[vdW-DF] 1T-titanium diselenide, two-dimensional structure, 1-layer-thick film: D(E) averaged from about 0.2 eV below to about 0.2 eV above EF = 0.278 states/eV per atom
[DFT (PBE)] LaMn2Ge2 (I4/mmm): D(E) averaged from about 0.2 eV below to about 0.2 eV above EF = 0.637 states/eV per atom, spin polarisation in the vicinity of the Fermi level = -29.64 %, largest local spin magnetic moment μ_spin = 2.205 μ_B; vs measured: ordered moment = 3.13 μB (for Mn, roughly, the total of in-plane spiral and ferromagnetic components, at 28 K, by neutron diffraction, on a powder)
[optB88-vdW] CoAl6(001) (C2/m), 6.3 Å thick film: D(E) averaged from about 0.2 eV below to about 0.2 eV above EF = 0.531 states/eV per atom
[DFT (r2SCAN)] TiWGe2Si2 (C2): D(E) averaged from about 0.2 eV below to about 0.2 eV above EF = 0.366 states/eV per atom
[DFT (LDA)] Al2Cu(100) (C2/m), 13.4 Å thick film: D(E) averaged from about 0.2 eV below to about 0.2 eV above EF = 0.340 states/eV per atom
[PBE+rVV10L] TiAl4, (001)-oriented film, parent-cubic {310} orientation, thickness of about 10 Å, with replacement of the outermost aluminum by gallium: D(E) averaged from about 0.2 eV below to about 0.2 eV above EF = 0.647 states/eV per atom
[DFT (PBEsol)] TaVN2(11-20) (P-6m2), 8.6 Å thick film: D(E) averaged from about 0.2 eV below to about 0.2 eV above EF = 0.642 states/eV per atom
[DFT (r2SCAN)] NaCoOTe (R3m), (11-20) surface, 6.5 Å film (remark: doubtful: the cells may differ in a second way, such as a distortion that only some of them made, so their differences needn't come from the stated change): D(E) averaged from about 0.2 eV below to about 0.2 eV above EF = 0.284 states/eV per atom, spin polarisation in the vicinity of the Fermi level = -21.32 %, largest local spin magnetic moment μ_spin = 2.289 μ_B
[DFT (PBE)] ordered NiAs0.5Sb0.5(11-20) (P-6m2), 9.4 Å thick film: D(E) averaged from about 0.2 eV below to about 0.2 eV above EF = 0.630 states/eV per atom
[DFT (PBE)] delta-WN (P-6m2), (11-20) surface, 10.0 Å film: D(E) averaged from about 0.2 eV below to about 0.2 eV above EF = 0.465 states/eV per atom
[PW91] BaRh2AsP (I4mm): D(E) averaged from about 0.2 eV below to about 0.2 eV above EF = 0.635 states/eV per atom
[revPBE] NbW2Mo(010) (Cmm2), 6.7 Å thick film: D(E) averaged from about 0.2 eV below to about 0.2 eV above EF = 0.950 states/eV per atom
[DFT (PBE)] hcp cadmium (P63/mmc): D(E) averaged from about 0.2 eV below to about 0.2 eV above EF = 0.338 states/eV per atom
[DFT (PBEsol)] CoCuGe2 (Pmn21): D(E) averaged from about 0.2 eV below to about 0.2 eV above EF = 0.396 states/eV per atom, Voigt–Reuss–Hill shear modulus = 57.49 GPa, VRH Young's modulus = 151.9 GPa
[DFT (LDA)] PdPtSTe (R3m), two-dimensional structure, 4L: D(E) averaged from about 0.2 eV below to about 0.2 eV above EF = 0.554 states/eV per atom
[DFT (LDA)] TiMo5 (P4/mmm): D(E) averaged from about 0.2 eV below to about 0.2 eV above EF = 0.556 states/eV per atom